We ran r2SCAN+D3(BJ) on TiCl2 (titanium dichloride) (Fmm2) and found that its unit-cell edge length a is 3.250 angstrom, its lattice constant b is 12.57 angstrom and its c-axis length is 5.610 angstrom.
We ran DFT (PBEsol) on a (0001)-oriented film of Co3Pd (about 8 Å thick) and found that its unit-cell edge length a is 5.123 angstrom, its mean nearest-neighbour (NN) spacing is 2.428 angstrom and its thickness d from the bottommost to the topmost atom is 6.190 angstrom.
When an iron substitutional on chromium (site 2 of 2) in MgCr4S8 (R-3m) (1 in 8) is calculated with DFT (r2SCAN), the unit-cell edge length a is 6.977 angstrom.
We ran DFT (r2SCAN) on Nb4InGaC2 (P-6m2) and found that its unit-cell edge length a is 3.160 angstrom and its c-axis length is 14.00 angstrom.
When Co2MgSi (Immm) is calculated with DFT (r2SCAN), the unit-cell edge length a is 3.986 angstrom, the lattice constant b is 3.987 angstrom, the c-axis length is 5.636 angstrom, the ρ_calc is 6.313 g/cc, the mean nearest-neighbour (NN) spacing is 2.441 angstrom and the average distance d_avg from Si to the 8 nearest atoms is 2.441 angstrom.
When a magnesium substitutional on aluminum (site 3 of 3) in MoAl5 (P6322) (1 in 40) is calculated with DFT (r2SCAN), the unit-cell edge length a is 4.878 angstrom, the c-axis length is 8.863 angstrom, the mean dopant-site bond length (CN = 12) is 2.802 angstrom and the ΔV_atom/V_atom is 0.520 %.
When ZnO (F-43m) is calculated with hybrid DFT (HSE06), the unit-cell edge length a is 4.570 angstrom. As measured, it has a = 4.47 Å (zinc-blende).
We ran DFT (r2SCAN) on LaBiAl2O6 (R3) and found that its unit-cell edge length a is 5.371 angstrom and its c-axis length is 13.15 angstrom.
We ran DFT (PBEsol) on a nitrogen substitutional on oxygen (10-fold site) in SrUO4 (strontium uranate) (R-3m) (1 in 16) and found that its unit-cell edge length a is 3.895 angstrom, its c-axis length is 18.55 angstrom, its mean dopant-site bond length (CN = 10) is 2.499 angstrom and its ΔV_atom/V_atom is 0.648 %.
We ran DFT (r2SCAN) on a gallium substitutional on tin in La3SnO3 (C2/m) (1 in 4) and found that its unit-cell edge length a is 14.58 angstrom, its lattice constant b is 3.998 angstrom, its c-axis length is 12.59 angstrom, its mean dopant-site bond length (CN = 21) is 3.858 angstrom and its ΔV_atom/V_atom is -0.975 %.
When Ga substituting for Nb (4-fold site) in Nb3Si2 (P4/mbm) (1 in 18) is calculated with DFT (r2SCAN), the unit-cell edge length a is 6.715 angstrom, the c-axis length is 3.495 angstrom, the mean dopant-site bond length (CN = 4) is 2.649 angstrom and the ΔV_atom/V_atom is -0.770 %.
When BaH4O2Br2 (C2/c) is calculated with hybrid DFT (HSE06), the unit-cell edge length a is 10.56 angstrom, the lattice constant b is 7.197 angstrom and the c-axis length is 8.434 angstrom. Experimentally, it has a = 10.429, b = 7.195, c = 8.375 Å (297 K, neutron diffraction study, on the paper's own axes).